DFT results

According to DFT-r2SCAN, orthorhombic intermetallic Ti6MoCo5 (Immm) (remark: doubtful) has a volume per atom of 13.7 Å³ per atom. According to DFT-HSE06, Ta2NbVO10 (P-4m2) has a volume per atom of 13.6 Å³ per atom. At the DFT-HSE06 level, triclinic Ga6PSb2As3 (P1) shows a volume per atom of 24.3 Å³ per atom. At the MACE-MPA-0 (machine-learned potential) level, Zn5Cd3S8 (Cm) shows a volume per atom of 22.3 Å³ per atom. At the MACE-MPA-0 (machine-learned potential) level, Sc3Hf2N4 (C2/m) shows a volume per atom of 13.0 Å³ per atom. According to DFT-HSE06, LaRuGe (P4/nmm) has a volume per atom of 22.1 Å³ per atom. According to MACE-MPA-0 (machine-learned potential), TiCoPtAl (I-4m2) has a volume per atom of 13.9 Å³ per atom. According to DFT-PBEsol, orthorhombic Sc3GaO (scandium gallium oxide) (Cmcm) has a volume per atom of 16.2 Å³ per atom. According to DFT-PBEsol, orthorhombic V2CO (Cmcm) has a volume per atom of 9.0 Å³ per atom. At the DFT-HSE06 level, orthorhombic Ag2TeS2Se (Cmc21) shows a volume per atom of 27.5 Å³ per atom. According to DFT-r2SCAN, Zr6ZnSb2 (P-62m) has a volume per atom of 22.0 Å³ per atom. According to MACE-MPA-0 (machine-learned potential), cubic intermetallic V4CoOs3 (Im-3m) has a volume per atom of 13.3 Å³ per atom. At the N12 level, TaNbGa (Fmm2) shows a volume per atom of 16.8 Å³ per atom. According to PET-OMat-S (machine-learned potential), MnCr3Al4B4 (Cm) has a volume per atom of 11.5 Å³ per atom. According to DFT-r2SCAN, monoclinic intermetallic TaCrMo4 (P2/m) has a volume per atom of 15.3 Å³ per atom. At the DFT-PBEsol level, Y4Ga2SnGe3 (Cm) shows a volume per atom of 21.8 Å³ per atom. Experiment gives BaZrO3 (Pm-3m) a volume of 14.73 Å³/atom (diffraction). At the DFT-r2SCAN level, BaZrO3 (R-3c) shows a volume per atom of 14.9 Å³ per atom. Measurements on SmNi2Si2 (I4/mmm) find a volume of 15.30 Å³/atom (diffraction). According to PET-OMat-S (machine-learned potential), tetragonal SmNi2Si2 (samarium nickel silicide) (I4/mmm) has a volume per atom of 15.4 Å³ per atom. At the DFT-PBEsol level, monoclinic intermetallic Ti3Pd7 (C2/m) shows a volume per atom of 14.6 Å³ per atom. When Cu2CdGeS4 (Pmn21) is measured, the volume is 19.85 Å³/atom (diffraction). According to DFT-r2SCAN, stannite Cu2CdGeS4 has a volume per atom of 19.8 Å³ per atom. At the DFT-r2SCAN level, Sr2YScAu4Zn4 (C2/m) shows a volume per atom of 22.2 Å³ per atom. At the PET-MAD-S 1.6 (machine-learned potential) level, orthorhombic Y3GaSi3 (yttrium gallium silicide) (Imm2) shows a volume per atom of 21.1 Å³ per atom. At the DFT-PBEsol level, monoclinic intermetallic Mn6Fe6Co2Ni (Cm) shows a volume per atom of 10.1 Å³ per atom. At the DFT-PBEsol level, monoclinic intermetallic W3Ta2NbPt6 (C2/m) shows a volume per atom of 15.5 Å³ per atom.